Simulation summary

Compound, Symmetry, Case, Method, Remark, Result, experiment
CaAl2HfO6, "Imm2, no. 44", -, HSE06@PBE, -, calculated Eg^dir 6.043 eV, -
niggliite (PtSn), -, uniaxial [11-20] strain of -2%, PET-OMat-S (machine-learned potential), -, volume 20.7 A^3/atom, unstrained PtSn (P63/mmc): volume 19.81 Å³/atom (diffraction)
Y4Sb2Te3, "P-43m, no. 215", -, DFT (LDA), doubtful: the gap is so narrow that the bands may be crossed or inverted, calculated E_gap 0.02 eV, -
Mn3FePd3Ni, Imm2, +3% uniaxial strain along [100], AM05, not the ground state, electronic density of states near the Fermi level (within about 0.2 eV) 0.858 states/eV per atom; spin polarization near the Fermi level -64.78 %; largest local magnetic moment (spin contribution) 3.711 μ_B, -
WMo5C6, "Amm2, no. 38", -, DFT-PBEsol, -, ΔEf -0.23 eV/atom, -
CdZn5O6, "Cm, no. 8", (010) in-plane biaxial strain of -3%, DFT-PBE, doubtful, total energy per atom referenced to zero strain 11.75 meV atom⁻¹, -
MgZnO2, R3m, -3% biaxial strain in the (0001) plane, DFT-PBE, -, calculated E_gap 1.66 eV, "Mg0.5Zn0.5O (alloy): band gap 4.5 eV (film, metastable solid solution)"
SrBaHf2O6, P4/mmm, on the lattice of SrPbHf2O6, DFT-PBEsol, -, calculated E_gap 3.61 eV, -
HfTa2TiSi4, "R3m, no. 160", -, MACE-MPA-0 (machine-learned potential), -, volume 17.0 A^3/atom, -
PbTiO2Te, "P4/mmm, no. 123", -, SevenNet-0 (machine-learned potential), -, ΔEf -1.25 eV/atom, -
SrTi2SnO6, "Fm-3m, no. 225", using the BaTi2SnO6 cell parameters, DFT-PBEsol, -, mean NN distance 2.131 angstrom; mean Sr-site bond distance (CN = 12) 2.783 angstrom, -
Mo2SSe2Te, "Cm, no. 8", "+2.4% strain along [001], no Poisson relaxation", PBE+D3(BJ), -, me* 0.64 m_e, -